Calculated properties

B2 LuAu (space group Pm-3m)
functional: RPBE
DOS within ~0.2 eV of EF: 0.505 states/eV per atom
mean magnitude of the group velocity on the Fermi surface: 7.017 10⁵ m/s
Drude plasma energy ħω_p averaged over directions: 5.729 eV
mean ρ0 × λ over crystal directions: 11.79 10⁻¹⁶ Ω m²

HfP2 (space group P6/mmm)
functional: PBEsol
DOS within ~0.2 eV of EF: 0.636 states/eV per atom
mean magnitude of the group velocity on the Fermi surface: 7.250 10⁵ m/s

AlB2-type VB2 (space group P6/mmm), +2.25% shear strain between [0001] and [11-20]
functional: PBE
DOS within ~0.2 eV of EF: 0.394 states/eV per atom
mean magnitude of the group velocity on the Fermi surface: 4.988 10⁵ m/s
Drude plasma energy ħω_p averaged over directions: 6.125 eV
mean ρ0 × λ over crystal directions: 7.159 10⁻¹⁶ Ω m²

Pd
functional: PBEsol
DOS within ~0.2 eV of EF: 2.126 states/eV per atom
mean magnitude of the group velocity on the Fermi surface: 3.001 10⁵ m/s
Drude plasma energy ħω_p averaged over directions: 7.493 eV
mean ρ0 × λ over crystal directions: 4.075 10⁻¹⁶ Ω m²
experimental value: plasma energy 6.5 eV (crystalline, Drude range up to 0.16 eV, damping 0.16 eV, optical)

HfNbC2 (space group R-3m), on the lattice of HfZrC2
functional: PBE+SOC
DOS within ~0.2 eV of EF: 0.343 states/eV per atom
mean magnitude of the group velocity on the Fermi surface: 6.009 10⁵ m/s

W2Ge3 (space group I4/mmm)
functional: WC
DOS within ~0.2 eV of EF: 0.514 states/eV per atom

CoAuAl2 (space group Fm-3m)
functional: r²SCAN
DOS within ~0.2 eV of EF: 0.604 states/eV per atom
mean magnitude of the group velocity on the Fermi surface: 5.097 10⁵ m/s
Voigt–Reuss–Hill shear modulus: 28.48 GPa
VRH Young's modulus: 80.87 GPa
elastic constant C11: 171.4 GPa
elastic constant C12: 166.3 GPa

Zr3Sc (space group Pm-3m)
functional: r²SCAN
DOS within ~0.2 eV of EF: 1.479 states/eV per atom
mean magnitude of the group velocity on the Fermi surface: 3.271 10⁵ m/s
Drude plasma energy ħω_p averaged over directions: 4.596 eV
mean ρ0 × λ over crystal directions: 8.878 10⁻¹⁶ Ω m²

Li2RhGa (space group F-43m), on the lattice of Li2AuGa
functional: LDA
DOS within ~0.2 eV of EF: 0.354 states/eV per atom
mean magnitude of the group velocity on the Fermi surface: 7.315 10⁵ m/s

Au
functional: LDA
DOS within ~0.2 eV of EF: 0.286 states/eV per atom
mean magnitude of the group velocity on the Fermi surface: 13.30 10⁵ m/s
Drude plasma energy ħω_p averaged over directions: 8.918 eV
mean ρ0 × λ over crystal directions: 8.364 10⁻¹⁶ Ω m²
experimental value: plasma energy 9.06 eV (Drude fit to measured dielectric function)

ZrHf3C4 (space group Pmmm)
functional: PBEsol
DOS within ~0.2 eV of EF: 0.144 states/eV per atom

Al, -0.5% biaxial strain in the (110) plane
functional: PBE
DOS within ~0.2 eV of EF: 0.405 states/eV per atom
mean magnitude of the group velocity on the Fermi surface: 14.29 10⁵ m/s
Drude plasma energy ħω_p averaged over directions: 12.42 eV
mean ρ0 × λ over crystal directions: 5.048 10⁻¹⁶ Ω m²
experimental value: unstrained Al (Fm-3m): plasma energy 14.9 eV, product of resistivity and mean free path 7.6 10⁻¹⁶ Ω m² (single crystal, by Fuchs' model, residual resistivity against thickness)

TiMoC (space group P3m1)
functional: RPBE
DOS within ~0.2 eV of EF: 0.623 states/eV per atom
mean magnitude of the group velocity on the Fermi surface: 2.067 10⁵ m/s
Drude plasma energy ħω_p averaged over directions: 2.286 eV
intraband plasma frequency ωp (E ∥ ab): 2.258 eV
intraband plasma energy for polarisation parallel to the c axis: 2.340 eV
mean ρ0 × λ over crystal directions: 18.98 10⁻¹⁶ Ω m²

YB6 (space group Pm-3m), at 5 GPa
functional: r²SCAN
DOS within ~0.2 eV of EF: 0.115 states/eV per atom

rocksalt TiC (space group Fm-3m)
functional: SCAN
DOS within ~0.2 eV of EF: 0.128 states/eV per atom

NbRuPtCu (space group P4mm), on the lattice of NbRuPtAl
functional: LDA
DOS within ~0.2 eV of EF: 0.946 states/eV per atom
mean magnitude of the group velocity on the Fermi surface: 3.783 10⁵ m/s

CsCl-type ScAg
functional: PBE
DOS within ~0.2 eV of EF: 0.871 states/eV per atom
mean magnitude of the group velocity on the Fermi surface: 4.291 10⁵ m/s

HfPd2In (space group Fm-3m)
functional: PBEsol
DOS within ~0.2 eV of EF: 0.580 states/eV per atom
mean magnitude of the group velocity on the Fermi surface: 4.605 10⁵ m/s
Voigt–Reuss–Hill shear modulus: 40.59 GPa
VRH Young's modulus: 112.6 GPa
elastic constant C11: 186.1 GPa
elastic constant C12: 154.9 GPa

WAlC2 (space group P3m1)
functional: optB88-vdW
DOS within ~0.2 eV of EF: 0.450 states/eV per atom
mean magnitude of the group velocity on the Fermi surface: 3.064 10⁵ m/s

AlB2-type HfB2 (space group P6/mmm), -0.8% uniaxial strain along [0001]
functional: PBE
DOS within ~0.2 eV of EF: 0.103 states/eV per atom
strain energy: 0.906 meV atom⁻¹
longitudinal stress in uniaxial tension (+) or compression (−): -3.329 GPa

CsCl-type MgRh (space group Pm-3m)
functional: PBEsol
remark: doubtful
DOS within ~0.2 eV of EF: 0.631 states/eV per atom
mean magnitude of the group velocity on the Fermi surface: 5.821 10⁵ m/s

SrZn2Sb2 (space group P-3m1), on the lattice of CaZn2Sb2
functional: PBEsol
remark: doubtful
DOS within ~0.2 eV of EF: 0.053 states/eV per atom

Au5Ag (space group R32)
functional: r2SCAN+D3(BJ)-ATM+SOC
DOS within ~0.2 eV of EF: 0.300 states/eV per atom

Heusler HfPd2Al (space group Fm-3m)
functional: LDA
DOS within ~0.2 eV of EF: 0.582 states/eV per atom
mean magnitude of the group velocity on the Fermi surface: 4.643 10⁵ m/s